aluminate sodalite Ca<sub>4</sub>Al<sub>6</sub>WO<sub>16</sub> [I-43m]; r2SCAN+D4; formation energy -3.2 eV per atom
CoSb3 [Im-3]; r2SCAN, Reuss's bound at 300 K; bulk modulus 89 GPa [experiment: bulk modulus = 95 GPa (skutterudite (CoAs3 type), powder, high-pressure XRD)]
LiZnPO<sub>4</sub> (lithium zinc orthophosphate) [Cc]; PBE; lattice constant a 17.487 Å; lattice constant b 9.881 Å; lattice constant c 17.378 Å; cell angle β 111.01 degrees
β-GeS2 [P21/c], on the r2SCAN+rVV10 structure; mBJ; computed band gap 3.3 eV [experiment: GeS2 (phase not stated): band gap = 3.4 eV]
zinc aluminate spinel [Fd-3m]; PET-MAD, Reuss's bound at 300 K, on a structure that the potential relaxed and DFT didn't; bulk modulus 188 GPa [experiment: bulk modulus = 204 GPa (spinel, powder, 298 K, isothermal, third-order Birch-Murnaghan fit, high-pressure X-ray diffraction)]
FeGe<sub>2</sub> (iron digermanide) [I4/mcm]; vdW-DF2; lattice constant a 6.167 Å; lattice constant c 5.145 Å [experiment: a = 5.9, c = 4.94 Å (tetragonal)]
K<sub>2</sub>Au<sub>2</sub>SnS<sub>4</sub> [P-1]; vdW-DF2; formation energy -0.8 eV per atom
KTA (KTA); r2SCAN+D3; volume 14 Å³ per atom [experiment: volume = 14.43 Å³/atom (293 K, diffraction)]
MgCu2-type lanthanum dialuminide; LDA; bulk modulus 75 GPa [experiment: bulk modulus = 69 GPa]
thortveitite-type dimanganese diphosphate [C2/m]; B3LYP; lattice constant a 6.701 Å; lattice constant b 8.646 Å; lattice constant c 4.603 Å; cell angle β 103.24 degrees [experiment: a = 6.62, b = 8.578, c = 4.538 Å (powder, 296 K, X-ray diffraction, on the paper's own axes)]
Cr2(SO4)3 [R-3]; LAK; lattice constant a 8.148 Å; lattice constant c 22.133 Å [experiment: a = 8.132, c = 21.943 Å (hexagonal)]
TlPbI<sub>3</sub> (thallium lead triiodide) [Cmcm]; r2SCAN+rVV10; volume 41 Å³ per atom [experiment: volume = 40.81 Å³/atom (diffraction)]
Ir (iridium); HSE06; lattice constant a 3.825 Å [experiment: a = 3.831 Å (fcc)]
La<sub>3</sub>Si<sub>2</sub> [P4/mbm]; r2SCAN+D3; volume 28 Å³ per atom
tetragonal pentavanadium trisilicide; r2SCAN; volume 13 Å³ per atom [experiment: volume = 13.21 Å³/atom (diffraction)]
BaSn<sub>2</sub>S<sub>5</sub> [Pccn]; B3LYP; lattice constant a 6.808 Å; lattice constant b 10.885 Å; lattice constant c 12.134 Å [experiment: a = 6.674, b = 10.607, c = 11.394 Å (293 K, diffraction, on the paper's own axes)]